{"formula": "Mg1 Sr2 Zn1", "sg": "Fm-3m", "xc": "GGA-PBEsol", "intrinsic resistivity at 300 K [uOhm cm]": 32.8}
{"formula": "Hg3 Mg1 S2 Te2", "sg": "R3m", "case": "(0001) plane strained biaxially by +2%", "xc": "vdW-DF2", "minimum optical phonon frequency ω_min at the Γ point (imaginary modes negative) [cm-1]": 16.43}
{"formula": "K5 P2 Rb1", "sg": "P3m1", "xc": "PET-OMat-S+D3(BJ) (machine-learned potential)", "elastic constant C44 [GPa]": 5.93, "Voigt-Reuss-Hill Poisson ratio ν_VRH": 0.287, "vL (polycrystal) [km/s]": 3.494, "aggregate shear-wave velocity VS [km/s]": 1.910, "θD from the mean sound velocity [K]": 194.3}
{"formula": "Au1 Br1 Cl1 I1 Na4", "sg": "P2/m", "case": "uniaxial strain ∥ [001]: +1.6%, transverse dimensions constant", "xc": "r²SCAN", "theoretical smallest direct gap [eV]": 2.775}
{"formula": "Br1 Cl3 Sb4 Se4", "sg": "P3m1", "case": "-2.4% [1-100] uniaxial strain", "xc": "evGW@r2SCAN", "theoretical smallest direct gap [eV]": 1.661}
{"formula": "Pb2Sn2HgSe5", "sg": "Cm", "case": "on the lattice of Pb2Sn2HgS5", "xc": "r²SCAN", "average nearest-neighbor distance ⟨dNN⟩ [Å]": 2.725, "Se-site bond distance averaged over the first neighbor shell [Å]": 2.932}
{"formula": "Al2 In2 P3 Sb1", "sg": "Amm2", "xc": "r²SCAN", "electron effective mass m* [m_e]": 0.16}
{"formula": "Cd2 Cs2 S1 Se2", "sg": "C2/m", "case": "(100) plane strained biaxially by +2%", "xc": "LDA", "remark": "without LO-TO splitting", "highest phonon wavenumber at q = 0 (without LO–TO splitting) [cm-1]": 340}
{"formula": "Li4 Pb1 Sb2", "sg": "R-3m", "xc": "HSE", "remark": "without LO-TO splitting", "highest phonon wavenumber at q = 0 (without LO–TO splitting) [cm-1]": 358}
{"formula": "Co3 Te4 V1", "sg": "P-43m", "xc": "LDA", "incompressibility [GPa]": 58}
{"formula": "C4 Nb1 V1 W2", "sg": "Cmm2", "xc": "PET-OMat-S (machine-learned potential)", "VRH shear modulus G [GPa]": 190.6, "VRH Young's modulus [GPa]": 477.5, "Voigt-Reuss-Hill Poisson ratio ν_VRH": 0.252, "vL (polycrystal) [km/s]": 7.228, "aggregate shear-wave velocity VS [km/s]": 4.160, "θD from the mean sound velocity [K]": 627.2}
{"formula": "Ca4 Se3 Sr2 Te3", "sg": "C2/m", "xc": "GGA-PBEsol", "total (electronic + ionic) dielectric constant": 13.3}
{"formula": "Ca1 Nb1 O6 Ta1", "sg": "Cm", "xc": "r²SCAN", "remark": "doubtful", "electron effective mass m* [m_e]": 1.53}
{"formula": "Al2 Br4 Cl1 I1", "sg": "P1", "xc": "rev-vdW-DF2", "cell volume per atom [Å³/atom]": 28.5}
{"formula": "half-Heusler ZrRuSb", "xc": "GGA-PBEsol", "cell volume per atom [Å³/atom]": 20.5}
{"formula": "Cd3 Hg2 S5", "sg": "I-4m2", "xc": "Stillinger-Weber (force field)", "remark": "without LO-TO splitting", "highest phonon wavenumber at q = 0 (without LO–TO splitting) [cm-1]": 379}
{"formula": "Co1 S4 Sb1", "sg": "C2/m", "xc": "rVV10", "cell volume per atom [Å³/atom]": 20.2}
{"formula": "Cs2FeCdC6N6", "sg": "Fm-3m", "xc": "PET-MAD-S 1.6 (machine-learned potential)", "cell volume per atom [Å³/atom]": 19.2}
{"formula": "Ba4BiTeSBr", "sg": "I-4m2", "xc": "MACE-MPA-0 (machine-learned potential)", "E_form [eV per atom]": -1.68}
{"formula": "GaPS2TeSe", "sg": "P1", "xc": "PET-OMAD-S (machine-learned potential)", "remark": "without LO-TO splitting", "highest phonon wavenumber at q = 0 (without LO–TO splitting) [cm-1]": 499}
{"formula": "Ca1 Co2 Si2", "sg": "I4/mmm", "case": "(001) plane strained biaxially by +1.2%", "xc": "r²SCAN", "electronic DOS in a window of about ±0.2 eV centered on the Fermi energy [states/eV per atom]": 0.389, "strain energy per atom [meV/atom]": 3.640, "mean in-plane stress (negative in compression) [GPa]": 3.251}
{"formula": "Ge1 Se2 Sr1", "sg": "Cm", "xc": "HSE", "volumetric mass density [g/cm^3]": 4.607, "average nearest-neighbor distance ⟨dNN⟩ [Å]": 2.664, "a-axis lattice constant [Å]": 6.155, "unit cell dimension b [Å]": 6.054, "unit cell dimension c [Å]": 6.156, "lattice parameter β (conventional cell) [degrees]": 90.57}
{"formula": "In5AlP4Bi2", "sg": "P3m1", "xc": "GGA-PBEsol", "elastic constant C33 [GPa]": 89.32, "elastic constant C44 [GPa]": 12.81, "Voigt-Reuss-Hill Poisson ratio ν_VRH": 0.355, "vL (polycrystal) [km/s]": 3.677, "aggregate shear-wave velocity VS [km/s]": 1.743, "θD from the mean sound velocity [K]": 191.9}
{"formula": "Al1 Mg1 Pt6", "sg": "P4/mmm", "xc": "r²SCAN", "a-axis lattice constant [Å]": 3.911, "unit cell dimension c [Å]": 7.807, "volumetric mass density [g/cm^3]": 16.99, "average nearest-neighbor distance ⟨dNN⟩ [Å]": 2.741}
{"formula": "BaZnO2", "sg": "Cmcm", "case": "at 8 GPa", "xc": "HSE", "cell volume per atom [Å³/atom]": 14.5, "measured": "BaZnO2 (P3121) at ambient pressure: volume 16.84 Å³/atom (diffraction)"}
{"formula": "Sc2RuPt", "sg": "P4/mmm", "case": "+3% biaxial strain in the (100) plane", "xc": "r²SCAN", "remark": "doubtful", "electronic DOS in a window of about ±0.2 eV centered on the Fermi energy [states/eV per atom]": 0.225, "avg. Fermi velocity vF [10⁵ m/s]": 5.425}
{"formula": "Au1 Se1 Sr1 Te2 Y1", "sg": "Cmcm", "xc": "r²SCAN", "harmonic average of the effective mass of holes over crystal directions [m_e]": 0.295}
{"formula": "SnGeSi2O8", "sg": "Immm", "xc": "r²SCAN", "electron effective mass m* [m_e]": 0.33}
{"formula": "Co5 Ni1 Ti1", "sg": "P4/mmm", "case": "constrained to the TiNiPt5 lattice", "xc": "r²SCAN", "remark": "doubtful; without LO-TO splitting", "highest phonon wavenumber at q = 0 (without LO–TO splitting) [cm-1]": 248}
{"formula": "Ag2 Ba1 O2", "sg": "I4_1/amd", "xc": "r²SCAN", "highest zone-center phonon frequency of the computed cell [cm-1]": 518.4}
{"formula": "B2 Cr1 V1", "sg": "Amm2", "case": "under 10 GPa", "xc": "r²SCAN", "remark": "without LO-TO splitting", "highest phonon wavenumber at q = 0 (without LO–TO splitting) [cm-1]": 844}
{"formula": "Fe1 Pd1 Pt2", "sg": "P4/mmm", "xc": "r²SCAN", "remark": "without LO-TO splitting", "highest phonon wavenumber at q = 0 (without LO–TO splitting) [cm-1]": 215}